Simulation summary

Formula & Space group & System & Functional & Result & measured \\
\hline
brownmillerite-type Sr2In2O5 & - & - & DFT (r2SCAN) & energy of formation -2.36 eV per atom & - \\
spinel Y2MgS4 & - & - & hybrid DFT (HSE06) & calculated band gap 2.78 eV & Y2MgS4 (monoclinic): band gap 2.38 eV \\
iron tellurate & Pbcn, No. 60 & - & r2SCAN+U & net moment 0.00 μB per atom & - \\
Sr3Y2O6 & I4/mmm, No. 139 & - & DFT (r2SCAN) & volume 17.1 Å³ per atom & - \\
Ca5(BO3)3Br & C2221, No. 20 & - & PBE0 & energy of formation -2.91 eV per atom & - \\
PrMnO4 & I41/amd, No. 141 & - & DFT (r2SCAN) & volume 14.6 Å³ per atom & - \\
tetratitanium heptoxide & P-1, No. 2 & - & hybrid DFT (HSE06) & calculated least direct gap 1.59 eV; density 4.30 g/cm³; energy above competing phases 19 meV/atom & density 4.32 g/cm³ (triclinic, X-ray density) \\
HfNbSn & I4/mmm, No. 139 & (001) facet & DFT (r2SCAN) & work function 3.76 eV & - \\
YCuI & P-3m1, No. 164 & - & r2SCAN+rVV10 & net moment 0.00 μB per atom & - \\
KNaSe3 & Cmc21, No. 36 & - & DFT (r2SCAN) & bulk modulus 15 GPa & - \\
BiSbTe & P3m1, No. 156 & - & HSEsol & volume 32.4 Å³ per atom & - \\
Mg2ZnAs2 & P3m1, No. 156 & - & r2SCAN+rVV10 & density 4.42 g/cm³; energy above competing phases 5 meV/atom; cohesive energy 2.89 eV/atom & - \\
Bi2Ge3Se6 & R-3m & - & vdW-DF-cx & energy of formation -0.30 eV per atom & - \\
Ti2GaC MAX phase & - & - & PBEsol+DMFT at 600 K with a fixed double counting, paramagnetic & paramagnet's gap by DMFT 0.0 eV; mass enhancement by DMFT 1.13; electronic heat capacity coefficient γ by DMFT, per formula unit 3.5 mJ/(mol K²); largest instantaneous local moment along one axis by DMFT 1.55 μB; paramagnet's largest lasting local moment along one axis by DMFT 0.08 μB & - \\
hexagonal Mn3Sn & P63/mmc, No. 194 & - & DFT (r2SCAN) & bulk modulus 76 GPa & bulk modulus 64.5 GPa (hexagonal kagome, antiferromagnetic, single crystal, 300 K, resonant ultrasound spectroscopy) \\
LiAlGeS4 & I-4 & - & r2SCAN+rVV10 & energy of formation -1.00 eV per atom & - \\